PbSnTe<sub>2</sub> [No. 129] was studied in r²SCAN+rVV10, where its volume per atom equals 33.0 A^3/atom.
B<sub>4</sub>IrSc [No. 65] was studied in DFT (r2SCAN), where its volume per atom equals 9.6 A^3/atom.
BaSrSnO4 [I4mm] was studied in r²SCAN+rVV10, where its volume per atom equals 15.5 A^3/atom.
Within DFT (r2SCAN), LaRhTi<sub>2</sub> [No. 63] is found to have a volume per atom of 21.5 A^3/atom.
Na3TcO5 [P4/nmm] was studied in r²SCAN+rVV10, where its volume per atom equals 14.6 A^3/atom.
Within vdW-DF-cx, WO2I2 [I4/mmm] is found to have a volume per atom of 24.3 A^3/atom.
Within HSE06+D3, BeGa<sub>2</sub>Se<sub>4</sub> [No. 82] is found to have a volume per atom of 21.3 A^3/atom.
Within r²SCAN+rVV10, B1 yttrium(III) nitride is found to have a volume per atom of 14.6 A^3/atom. In experiments on it, the volume is 14.65 Å³/atom (diffraction).
Hf<sub>2</sub>PdS<sub>6</sub> [No. 164] was studied in DFT (r2SCAN), where its volume per atom equals 22.4 A^3/atom.
Within DFT (r2SCAN), CrB-type scandium monosilicide [No. 63] is found to have a volume per atom of 18.1 A^3/atom.
ferric niobate (FeNbO<sub>4</sub>) [No. 12] was studied in r²SCAN+U, where its volume per atom equals 12.8 A^3/atom. In experiments on it, the volume is 12.11 Å³/atom (diffraction).
Within vdW-DF-cx, La2PI2 [P-3m1] is found to have a volume per atom of 34.4 A^3/atom.
CoFe<sub>2</sub>MnN<sub>4</sub> [No. 121] was studied in DFT (r2SCAN), where its volume per atom equals 10.6 A^3/atom.
NaPd<sub>2</sub>Sc [No. 225] was studied in DFT (PBE), where its volume per atom equals 17.9 A^3/atom.
Th3Ni3Sb4 [I-43d] was studied in r²SCAN+rVV10, where its volume per atom equals 22.0 A^3/atom.
Within DFT (r2SCAN), CaAl2O4 [P21/m] is found to have a volume per atom of 10.8 A^3/atom. Experiment gives CaAl2O4 (P21/c) a volume of 12.76 Å³/atom (diffraction).